With r²SCAN, we obtain for rhombohedral AgAl₂Cu₄ (R3m, rhombohedral) a density of 7.339 g cm⁻³, an average nearest-neighbour interatomic distance of 2.568 Å, an a of 2.726 Å, a lattice parameter c of 43.86 Å and a mean Al-site bond distance (CN = 12) of 2.678 Å. Calculations on rhombohedral GeNiO₃ (R32, rhombohedral) (R32 order with 75% unlike pairs) with HSE yield a density of 6.272 g cm⁻³ and an average nearest-neighbour interatomic distance of 1.918 Å. Calculations on monoclinic ordered In₀.₆₂₅Ga₀.₃₇₅As (Pm, monoclinic) with r²SCAN yield a density of 5.455 g cm⁻³, an average nearest-neighbour interatomic distance of 2.525 Å, an a of 8.421 Å, a lattice parameter b of 4.206 Å, a lattice parameter c of 11.88 Å and a β (conventional cell) of 90.07 °. With HSE, we obtain for trigonal BaF₆Mn₂ (P-31m, trigonal) a density of 3.958 g cm⁻³, an average nearest-neighbour interatomic distance of 2.182 Å, an a of 5.630 Å, a lattice parameter c of 5.521 Å and a mean Ba-site bond distance (CN = 6) of 2.624 Å. With r²SCAN, we obtain for hexagonal SiVZr (P-62m, hexagonal) a density of 5.667 g cm⁻³, an average nearest-neighbour interatomic distance of 2.628 Å, an a of 6.981 Å, a lattice parameter c of 3.546 Å and a mean V-site bond distance (CN = 12) of 2.880 Å. With GGA-PBEsol, we obtain for hexagonal Ga₆In₂Y (P6/mmm, hexagonal) a density of 6.766 g cm⁻³ and a mean In-site bond distance (CN = 14) of 3.135 Å. Calculations on tetragonal CoFe₅Ni₃Pt (P4mm, tetragonal) with GGA-PBEsol yield a density of 10.35 g cm⁻³, an average nearest-neighbour interatomic distance of 2.478 Å, an a of 2.557 Å, a lattice parameter c of 17.41 Å and a mean Co-site bond distance (CN = 12) of 2.488 Å. Calculations on trigonal S₇Se₃TaTi₄ (P3m1, trigonal) with r2SCAN+D3(BJ) yield a density of 4.649 g cm⁻³, an average nearest-neighbour interatomic distance of 2.450 Å, an a of 3.431 Å, a lattice parameter c of 29.22 Å and a mean Ti-site bond distance (CN = 6) of 2.449 Å. With GGA-PBEsol, we obtain for Zn4ScGaO7 (P63/mmc) a density of 5.392 g cm⁻³, an average nearest-neighbour interatomic distance of 1.967 Å, an a of 3.254 Å, a lattice parameter c of 32.79 Å and a mean Sc-site bond distance (CN = 6) of 2.134 Å. In experiments on Zn4ScGaO7 (P63/mmc), a = 3.262, c = 32.89 Å ((1,4)-type). With r²SCAN, we obtain for tetragonal GePtSiTa₂ (I4/m, tetragonal) a density of 14.11 g cm⁻³, an average nearest-neighbour interatomic distance of 2.479 Å, an a of 9.110 Å, a lattice parameter c of 7.462 Å and a mean Ta-site bond distance (CN = 15) of 2.985 Å. Calculations on Hf3TiRh4As4 (Pm) with r²SCAN yield a density of 11.28 g cm⁻³, an average nearest-neighbour interatomic distance of 2.547 Å, an a of 6.527 Å, a lattice parameter b of 3.879 Å, a lattice parameter c of 7.530 Å and a β (conventional cell) of 90.20 °. With GGA-PBEsol, we obtain for AuNiIn2 (P3m1) a density of 10.64 g cm⁻³, an average nearest-neighbour interatomic distance of 2.637 Å, an a of 3.265 Å, a lattice parameter c of 8.205 Å and a mean Au-site bond distance (CN = 12) of 2.985 Å. Calculations on C15 ZrFe2 (Fd-3m) with GGA-PBEsol yield a density of 8.138 g cm⁻³, an average nearest-neighbour interatomic distance of 2.587 Å, an a of 6.919 Å and a mean Zr-site bond distance (CN = 16) of 2.900 Å. Measurements on it find a density of 7614 kg/m³ (C15 Laves, polycrystal, theoretical density from lattice constant, XRD) and a = 7.07 Å (cubic). Calculations on hexagonal TaV₅ (P-62m, hexagonal) with r²SCAN yield a density of 8.322 g cm⁻³, an average nearest-neighbour interatomic distance of 2.622 Å, an a of 4.614 Å, a lattice parameter c of 4.715 Å and a mean V-site bond distance (CN = 12) of 2.735 Å. Calculations on monoclinic ordered Tl₂CTe₂.₅Se₀.₅ (C2, monoclinic) with r²SCAN yield a density of 6.705 g cm⁻³, an average nearest-neighbour interatomic distance of 2.464 Å, an a of 11.76 Å, a lattice parameter b of 7.249 Å, a lattice parameter c of 9.973 Å and a β (conventional cell) of 114.8 °. Calculations on orthorhombic ordered Ba₀.₅Sr₀.₅PtPb₃ (Amm2, orthorhombic) with r²SCAN yield a density of 10.39 g cm⁻³, an average nearest-neighbour interatomic distance of 2.926 Å, an a of 7.165 Å, a lattice parameter b of 7.200 Å, a lattice parameter c of 11.51 Å and a mean first-shell distance ⟨R⟩ for the Pb site of 2.763 Å. Calculations on rhombohedral MnPtTe (R3m, rhombohedral) with GGA-PBEsol yield a density of 10.33 g cm⁻³, an average nearest-neighbour interatomic distance of 2.691 Å, an a of 4.409 Å, a lattice parameter c of 10.81 Å and a mean Pt-site bond distance (CN = 8) of 2.701 Å. With r2SCAN+D3(BJ), we obtain for trigonal S₂Sb₃Te (P-3m1, trigonal) a density of 5.536 g cm⁻³, an average nearest-neighbour interatomic distance of 2.824 Å, an a of 4.052 Å, a lattice parameter c of 23.50 Å and a mean first-shell distance ⟨R⟩ for the Sb site of 2.857 Å. With r²SCAN, we obtain for hexagonal AgCu₆Ge (P-6m2, hexagonal) a density of 9.207 g cm⁻³, an average nearest-neighbour interatomic distance of 2.576 Å, an a of 5.236 Å, a lattice parameter c of 4.267 Å and a mean Ag-site bond distance (CN = 12) of 2.631 Å. With r²SCAN, we obtain for Ru2AgCu4 (R3m) a density of 10.22 g cm⁻³, an average nearest-neighbour interatomic distance of 2.566 Å, an a of 2.642 Å, a lattice parameter c of 45.48 Å and a mean Ru-site bond distance (CN = 12) of 2.667 Å. With GGA-PBEsol, we obtain for orthorhombic MnO₄Zn₃ (Pmmm, orthorhombic) a density of 6.583 g cm⁻³, an average nearest-neighbour interatomic distance of 2.134 Å, an a of 3.020 Å, a lattice parameter b of 4.329 Å, a lattice parameter c of 6.078 Å and a mean Zn-site bond distance (CN = 6) of 2.145 Å. Calculations on orthorhombic Fe₃Pd (Immm, orthorhombic) with GGA-PBEsol yield a density of 9.234 g cm⁻³, an average nearest-neighbour interatomic distance of 2.464 Å, an a of 2.963 Å, a lattice parameter b of 4.100 Å, a lattice parameter c of 8.112 Å and a mean Pd-site bond distance (CN = 14) of 2.690 Å. With r²SCAN, we obtain for B20 GeRh (P2₁3, cubic) a density of 9.864 g cm⁻³, an average nearest-neighbour interatomic distance of 2.412 Å, an a of 4.908 Å and a minimum Rh–neighbor distance d_min of 2.412 Å. Experimentally, it has a = 4.859 Å (295 K, powder X-ray diffraction). Experimentally, GeRh (Pnma) has a density of 9.7 g/cm³ (calculated from X-ray cell). Calculations on tetragonal Ag₂Ir₅ (I4/mmm, tetragonal) with r²SCAN yield a density of 18.60 g cm⁻³, an average nearest-neighbour interatomic distance of 2.690 Å, an a of 2.736 Å, a lattice parameter c of 28.08 Å and a mean first-shell distance ⟨R⟩ for the Ir site of 2.810 Å. With HSE, we obtain for monoclinic CdMgSSe₂Zn (P2₁, monoclinic) a density of 4.372 g cm⁻³ and an average nearest-neighbour interatomic distance of 2.471 Å. With r²SCAN, we obtain for trigonal Ru₂Si₃ (P-3m1, trigonal) a density of 6.797 g cm⁻³, an average nearest-neighbour interatomic distance of 2.401 Å, an a of 4.020 Å, a lattice parameter c of 4.999 Å and a mean Ru-site bond distance (CN = 7) of 2.479 Å. Measurements on Ru2Si3 (Pbcn) find a density of 6.96 g/cm³ (300 K). Calculations on trigonal Pd₃S₈Sb₂ (P-3m1, trigonal) with r2SCAN+D3(BJ) yield a density of 4.186 g cm⁻³, an average nearest-neighbour interatomic distance of 2.320 Å, an a of 6.913 Å, a lattice parameter c of 7.853 Å and a mean Sb-site bond distance (CN = 4) of 2.380 Å. Calculations on Co2Sn (P63/mmc) with r²SCAN yield a density of 9.520 g cm⁻³, an average nearest-neighbour interatomic distance of 2.514 Å, an a of 4.310 Å, a lattice parameter c of 5.129 Å and a mean Sn-site bond distance (CN = 11) of 2.672 Å. As measured, it has a = 4.109, c = 5.18 Å (diffraction). Calculations on monoclinic S₂SeSnTeZr (Cm, monoclinic) with r2SCAN+rVV10 yield a density of 4.941 g cm⁻³, an average nearest-neighbour interatomic distance of 2.636 Å, an a of 12.85 Å, a lattice parameter b of 7.579 Å, a lattice parameter c of 9.122 Å and a β (conventional cell) of 133.3 °. With r²SCAN, we obtain for triclinic Cd₂Hg₂S₃Se₃Zn₂ (P1, triclinic) (P1 order with 56% unlike pairs) a density of 5.980 g cm⁻³, an average nearest-neighbour interatomic distance of 2.468 Å, an a of 8.273 Å, a lattice parameter b of 8.309 Å and a lattice parameter c of 9.283 Å. With r²SCAN, we obtain for tetragonal AlBa₄ (I4/m, tetragonal) a density of 3.637 g cm⁻³, an average nearest-neighbour interatomic distance of 3.533 Å, an a of 11.08 Å, a lattice parameter c of 4.287 Å and a mean Al-site bond distance (CN = 8) of 3.533 Å. With GGA-PBEsol, we obtain for Pd3Zn8 (C2/m) a density of 9.286 g cm⁻³, an average nearest-neighbour interatomic distance of 2.617 Å, an a of 8.799 Å, a lattice parameter b of 3.644 Å, a lattice parameter c of 9.659 Å and a β (conventional cell) of 103.4 °.